formula  symmetry  method  result  expt.
monoclinic RbGdBeF6  P2_1/m  r²SCAN shifted to the HSE06 gap  direct absorption onset at α = 1 μm⁻¹ 9.84 eV; calculated absorption edge offset above E_g 0.21 eV; direct absorption onset at α = 10 μm⁻¹ 9.98 eV; α at 589 nm (direct transitions only) 0.00 per μm; ideal solar cell efficiency for a 0.5 μm thick absorber with direct absorption only 0.0 %  -
monoclinic CsAlCr2O8  C2/m  r²SCAN shifted to the HSE06 gap  long-wavelength refractive index 1.95; high-frequency dielectric constant 3.79; n at 589 nm 2.03; birefringence Δn at long wavelengths 0.040; birefringence value (Δn) at λ = 589 nm 0.041; V-number 15  -
orthorhombic BaO2 (barium peroxide)  Cmce  r²SCAN  formation enthalpy -2.01 eV/atom  BaO2 (I4/mmm): formation enthalpy = -634.2 kJ/mol, or -2.191 eV/atom (298 K, Kubaschewski thermochemical tables)
monoclinic Cs4AgAuSb2  C2/m  r²SCAN+rVV10  principal component of the electric field gradient at the antimony site -13.1 ×10²¹ V/m²; Sb-site field-gradient asymmetry parameter 0.61; size of the Sb NMR quadrupolar coupling C_Q 172 MHz; highest Sb NQR frequency 48.5 MHz  -
rhombohedral ScZrAs2  R-3m  r²SCAN  L* (CIELAB colour) 68; colour parameter a* -3; yellowness (b*) -3; chroma in the CIE L*a*b* colour space 4  -
tetragonal VNi9Si2  P4/mmm  r²SCAN  Weiss constant θ 36 K  -
monoclinic TlAg2RhCl8  P2/m  r²SCAN+rVV10  energy offset between the first and second valence bands 0.52 eV  -
monoclinic Fe4Ni5Pt  C2/m  r²SCAN  calculated E_g^SOC 0.00 eV  -
rhombohedral BaPd3  R-3m  r²SCAN  average Ba Bader charge 1.22 e; average Pd Bader charge -0.41 e  -
RbBiH2F8  P-1  r²SCAN+rVV10  minimum hydrogen–fluorine bond distance d_min 0.95 Å; minimum bismuth–fluorine bond distance d_min 1.98 Å; minimum rubidium–fluorine bond distance d_min 2.80 Å  -
monoclinic ZnSnAsP  Cc  HSE06  calculated band gap 1.14 eV  -
monoclinic Th2MgRuTl  P2_1/m  r²SCAN  real part of the dielectric function at 633 nm -2.8; optical dielectric constant (imaginary part, 633 nm) 24  -
hexagonal AgVS2  P6_3/mmc  r²SCAN  minimum vanadium–sulfur bond distance d_min 2.36 Å; minimum silver–sulfur bond distance d_min 2.40 Å  -
monoclinic C7H6ClN5Zn  Cc  r²SCAN+rVV10  C44 6.5 GPa; C55 8.0 GPa; C66 8.6 GPa; C15 -5.7 GPa; C25 1.5 GPa; C35 -0.4 GPa  -
cubic Er4Rh7Sb6  Im-3m  r²SCAN  Sb 5p electron count per atom (filled states) 3.4; occupied Sb 5p band center relative to the Fermi level -4.29 eV  -
monoclinic Rb3CaCu2F9  C2  r²SCAN+U  principal component of the electric field gradient at the calcium site -0.42 ×10²¹ V/m²; Ca-site field-gradient asymmetry parameter 0.88; size of the Ca NMR quadrupolar coupling C_Q 0.410 MHz; highest Ca NQR frequency 0.081 MHz; principal component of the electric field gradient at the copper site -24.0 ×10²¹ V/m²; Cu-site field-gradient asymmetry parameter 0.58  -
orthorhombic Ce2Rh3Si5  Ibam  r²SCAN  G 70.8 GPa; elastic modulus (E) 182 GPa; Poisson ratio 0.28; calculated density 7.16 g/cm³; bulk modulus 139 GPa; elastic anisotropy index Aᵁ 0.33  -
KTiI3  P1  r²SCAN+U+rVV10  calculated minimum direct band gap 1.76 eV; calculated E_g^SOC 1.74 eV  -
tetragonal Ba2AgIn  P4/mmm  r²SCAN  D(E_F) 0.74 per eV per atom  -
monoclinic YBr4  C2/m  r²SCAN+SOC  r2SCAN gap with SOC 2.27 eV  -
orthorhombic NaTl2AgSe2  Ibam  r²SCAN+rVV10  occupied Se 4p band center relative to the valence band maximum -1.97 eV  -
tetragonal CdSiN2  I-42d  r²SCAN  Bader volume averaged over Cd sites 15.2 Å³; Bader volume averaged over Si sites 3.2 Å³; Bader volume averaged over N sites 14.3 Å³  -
cubic LaMgAuZn  F-43m  r²SCAN  real part of the dielectric function at 633 nm -14; optical dielectric constant (imaginary part, 633 nm) 13  -
CuNi2Fe3(PO4)6  R3  r²SCAN+U  net magnetization 0.42 μB/atom  -